DFT results

Calculations on LuGaO3 (P63/mmc) with hybrid DFT (HSE06) yield a calculated smallest direct gap of 4.712 eV.
With vdW-DF-cx, we obtain for PdS2 (Pbca) a density of states within about 0.4 eV of the Fermi level of 0.210 states/eV per atom.
Calculations on CoNiSi4 (C2/m) (biaxially strained by +1.5% in the (001) plane, cell otherwise fixed) with DFT (PBEsol) yield a density of states within about 0.4 eV of the Fermi level of 0.198 states/eV per atom and a mean in-plane stress, positive in tension of 5.769 GPa.
Calculations on Cu2AlGaO4 (P-3m1) with DFT (PBEsol) yield an electron effective mass of 0.54 m_e.
Calculations on Mo3WS8 (Imm2) (under uniaxial strain of +1.5% in the [001] direction) with GFN1-xTB (tight binding) (remark: doubtful) yield a hole mass (harmonic mean over directions) of 1.229 m_e.
With EAM (force field), we obtain for Pd3Au5 (P4mm) a volume of 16.1 Å³/atom.
With MACE-MPA-0 (machine-learned potential), we obtain for Cs2PdI6 (Fm-3m) (under uniaxial strain of -2% in the [110] direction) a lowest optical phonon at the zone centre (negative if imaginary) of 21.00 cm⁻¹.
With PBE+D3(BJ), we obtain for InGaZnO4 (R3m) (under uniaxial strain of -0.5% in the [11-20] direction) a volume of 12.1 Å³/atom.
With DFT (PBEsol), we obtain for CdMnTe2 (Cm) (under uniaxial strain of +3.6% in the [010] direction) a longest distance from Mn to its first shell of neighbours of 2.724 Å and a mean transverse strain of -1.371 %.
With DFT (PBEsol), we obtain for MnCo3PbGe3 (R3) (on the lattice of MnCo3PbSi3) a magnetic moment of 0.26 μB/atom.
Calculations on a freestanding sheet of NbSSe (isotropic in-plane strain of +0.5%) with DFT (PBEsol) (remark: doubtful) yield a work function of 5.89 eV.
With DFT (PBEsol), we obtain for AgIn (P-6m2) ((0001) biaxial strain, ε = +3%) a lattice constant a of 3.260 Å, a lattice constant c of 4.469 Å, a density of 8.992 g/cm³, a mean distance to the nearest neighbour of 2.921 Å, a shortest distance from In to its first shell of neighbours of 2.921 Å and a longest distance from In to its first shell of neighbours of 3.260 Å.
With DFT (PBEsol), we obtain for Ba2Ni5Ge4 (C2/m) ((010) biaxial strain, ε = -0.8%) a volume of 18.3 Å³/atom.
With PET-OMat-S (machine-learned potential), we obtain for wurtzite CuCl ((0001) biaxial strain, ε = +1.5%) (remark: without LO-TO splitting) a highest zone-center phonon of 250 cm-1. In the lab, unstrained CuCl (F-43m) shows a highest zone-centre phonon of 166 cm⁻¹ (4.2 K, inelastic neutron scattering).
With DFT (PBE), we obtain for Zr3Mo3Si2 (R32) (remark: doubtful: it includes the strain energy of another functional's geometry) a formation energy of -0.28 eV/atom.
With TPSS, we obtain for SnGe5 (P3m1) (at 3 GPa) a density of states within about 0.2 eV of the Fermi level of 0.043 states/eV per atom.
With DFT (r2SCAN), we obtain for HgZn3S4 (Pm) ((010) biaxial strain, ε = +1%) a longest distance from Zn to its first shell of neighbours of 2.386 Å and a strain normal to the (010) plane of -0.883 %.
With SCAN, we obtain for In2Al2NAs3 (Pm) (+2.4% uniaxial strain along [100]) a density of states within about 0.2 eV of the Fermi level of 0.072 states/eV per atom.
Calculations on α-GeTe (R3m) with DFT (LDA) yield a calculated smallest direct gap of 0.470 eV.
With PBE+D3(BJ), we obtain for SnPt2S6 (P-31m) ((0001) biaxial strain, ε = -2%) (remark: doubtful) a static dielectric constant of 13.5.
With DFT (PBEsol), we obtain for TaW4 (C2/m) ((001) biaxial strain, ε = +2.4%) a longest distance from Ta to its first shell of neighbours of 2.824 Å and a strain normal to the (001) plane of -1.939 %.
Calculations on MgSiN2 (R-3m) with HSE06@PBE yield a calculated band gap of 5.73 eV. When MgSiN2 (wurtzite-type superstructure, orthorhombic, Pna21) is measured, the band gap is 5.6 eV (powder, X-ray absorption and emission spectroscopy).
Calculations on SnSiGe2 (P3m1) (under uniaxial strain of +2.4% in the [11-20] direction) with DFT (r2SCAN) (remark: without LO-TO splitting) yield a highest zone-center phonon of 381 cm-1.
With DFT (PBEsol), we obtain for BaLi2 (P6/mmm) a density of states within about 0.2 eV of the Fermi level of 0.795 states/eV per atom and a mean Fermi velocity of 4.111 10⁵ m/s.